First-principles data

r2SCAN linear response, Monte Carlo gives Au1 Ba2 Fe1 O6 (Fm-3m, No. 225) (transition: Néel) a Néel temperature by linear response of 318 K.
r2SCAN+U gives Sr2FeOsO6 (I4/m) a magnetic moment of 0.00 μB per atom.
r2SCAN predicts that Bi6 Mn6 Pd1 (P-62m, No. 189) has a largest atomic moment of 4.15 μB, a magnetisation of 0.91 T, a size of the spin polarisation at Fermi level of 7 % and a lead of parallel spins over the best other order of 70 meV per magnetic atom.
derived from G0W0@HSE06 predicts that Cs1 Hg1 Se3 Y1 (Cmcm, No. 63) (start: HSE06) has a widening of HSE06's gap by G0W0 of 0.63 eV.
r2SCAN+U predicts that Fe2 Mn3 O12 Ti3 (P1, No. 1) has a largest atomic moment of 4.13 μB, a magnetisation of 0.00 T and a lead of parallel spins over the best other order of -82.6 meV per magnetic atom.
r2SCAN predicts that Cu1 Lu2 Nb1 O6 (Pnnm, No. 58) has a magnetic moment of 0.00 μB per atom.
PBE predicts that B2 CuBe has a formation energy of -0.10 eV per atom.
When Sr1 Tl2 (P63/mmc) is measured, the volume is 30.53 Å³/atom (diffraction). PBE predicts that Sr1 Tl2 (P63/mmc, No. 194) has a volume of 33.0 Å³ per atom.
PBE gives YCo4B4 (P42/nmc) a bulk modulus of 232 GPa.
r2SCAN predicts that Ac2NiCoO6 (R-3) has a density of 9.33 g/cm³, an energy above competing phases of -15 meV/atom and a cohesive energy of 5.87 eV/atom.
G0W0@r2SCAN predicts that strontia (Cm, No. 8) has a calculated excess of the least direct gap over the band gap by G0W0, before the exciton of 0.14 eV.
HSEsol predicts that KMgInSb2 (I-4m2) has a magnetic moment of 0.00 μB per atom.
r2SCAN+rVV10 gives O6 Pb1 Pd2 (R-3, No. 148) a volume of 12.0 Å³ per atom.
r2SCAN predicts that Cs1 O6 Ta1 W1 (Imma, No. 74) has a density of 7.03 g/cm³ and a cohesive energy of 6.46 eV/atom.
optB86b-vdW predicts that Ho2NBr3 (C2/m) (remark: 4f moments left out) has a net moment of a free layer of 0 μB per nm².
HSEsol predicts that SrCuScS3 (P21/m) has a magnetic moment of 0.00 μB per atom.
r2SCAN+rVV10 predicts that Hf1 K2 Mg1 S4 (P2/m, No. 10) has an energy to give off solid S of 2.74 eV per S atom and a mass that the first step gives off as S of 7.8 %.
r2SCAN predicts that Na3BeH5 (I4/mcm) has a formation energy of -0.30 eV per atom.
HSE06 gives K1 Te2 Tl1 (I4/mcm, No. 140) a calculated band gap of 0.80 eV.
r2SCAN predicts that EuTa2NbO6 (Immm) has a bulk modulus of 196 GPa.
r2SCANh gives manganese(II) chromate (I41/a, No. 88) a formation energy of -2.00 eV per atom.
When MnO2 (rutile, P42/mnm) is measured, the ordered moment is 2.34 μB (for Mn, neutron scattering). r2SCAN+U predicts that MnO2 (Pnnm) has a largest atomic moment of 2.70 μB, a magnetisation of 0.00 T and a lead of parallel spins over the best other order of -15 meV per magnetic atom.
r2SCAN gives Be1 Co1 Si1 (P4/nmm, No. 129) (NSP calculation) a volume of 11.0 Å³ per atom.
r2SCAN gives Ag6 O8 Sr1 (Pm-3, No. 200) a magnetic moment of 0.00 μB per atom.
HSE06 gives As1 K1 S5 Si3 (P1, No. 1) a calculated band gap of 2.56 eV.
r2SCAN predicts that Li3 Ni4 O8 Ru1 (R-3m, No. 166) has a magnetic moment of 0.06 μB per atom.
r2SCAN predicts that SrCeN2 (P4/nmm) has a formation energy of -1.33 eV per atom.
optB86b-vdW gives Pd1 Se6 Ta2 (C2/m, No. 12) a magnetic moment of 0.00 μB per atom.
r2SCAN predicts that Li1 Pt1 Zn2 (Fm-3m, No. 225) has a formation energy of -0.59 eV per atom.
r2SCAN gives Li1 Tc1 (P-6m2, No. 187) a density of 6.19 g/cm³, an energy above competing phases of 287 meV/atom, a cohesive energy of 3.63 eV/atom and a states at Fermi level of 0.68 per eV per atom.
r2SCAN+rVV10 predicts that MgNiFe2O6 (R-3) has a density of 5.05 g/cm³, an energy above competing phases of 14 meV/atom and a cohesive energy of 5.12 eV/atom.
the learned potential PET-OMATPES, at its own relaxed structure and not DFT's gives La5V3N10 (P4mm) a volume in a learned potential, at its own relaxed structure of 13.92 Å³ per atom, a formation energy in a learned potential, at its own relaxed structures of -1.438 eV per atom and an energy above rivals in a learned potential, at its own relaxed structures of 37 meV per atom.